1. tialite (TiAl2O5): DFT-HSE06 computed smallest valence-to-conduction band separation at the same k-point 5.10 eV, crystallographic density D_x 3.74 g/cm^3, E_compound − E_competing phases 18 meV per atom; vs measured: density 3.68 g/cm³
2. I7Cl [P1]: DFT-HSE06 computed smallest valence-to-conduction band separation at the same k-point 2.01 eV
3. Hf3GeO8 [P2/c]: DFT-HSE06 computed smallest valence-to-conduction band separation at the same k-point 6.11 eV, computed electronic band gap E_g with SOC included 6.04 eV, crystallographic density D_x 8.99 g/cm^3, E_compound − E_competing phases 47 meV per atom
4. TcCoBi2O6 [R3]: DFT-r2SCAN computed smallest valence-to-conduction band separation at the same k-point 1.34 eV
5. ordered YBr0.5Cl2.5 [Pm]: DFT-HSE06 computed smallest valence-to-conduction band separation at the same k-point 4.91 eV
6. As2SO6 [P21212]: DFT-HSE06 computed smallest valence-to-conduction band separation at the same k-point 6.01 eV
7. LaCaSrI7 [C2/m]: DFT-HSE06 computed smallest valence-to-conduction band separation at the same k-point 3.38 eV
8. Cr3Al5Mn4O16 [P2/m]: r2SCAN+U computed smallest valence-to-conduction band separation at the same k-point 3.38 eV
9. SnZnCu2SeS3 [P1]: DFT-HSE06 computed smallest valence-to-conduction band separation at the same k-point 1.29 eV, crystallographic density D_x 4.81 g/cm^3, E_compound − E_competing phases 4 meV per atom
10. chalcopyrite GaCuS2: DFT-HSE06 computed smallest valence-to-conduction band separation at the same k-point 2.20 eV; vs measured: band gap 2.43 eV (chalcopyrite)
11. CsBiF6 [R-3]: PBE0 computed smallest valence-to-conduction band separation at the same k-point 6.48 eV, crystallographic density D_x 4.61 g/cm^3
12. Sn2Ge5Te2I10 [P-3m1]: DFT-HSE06 computed smallest valence-to-conduction band separation at the same k-point 0.82 eV